First-principles data

1. LiNbO3 (C2/m): SevenNet-l3i5 (machine-learned potential) energy relative to the R3c structure 40.21 meV/atom
2. GaAl4PAs4 (#160): PBE theoretical band gap 1.26 eV
3. dhcp Al: PBE lattice constant a 2.856 Å, lattice constant c 9.388 Å, density 2.702 g/cm³, mean distance to the nearest neighbour 2.856 Å [measured: Al (Fm-3m): density = 2702 kg/m³ (300 K)]
4. rock-salt TaC (Fm-3m): r²SCAN+SOC volume 11.1 Å³ per atom [measured: volume = 11.04 Å³/atom (diffraction)]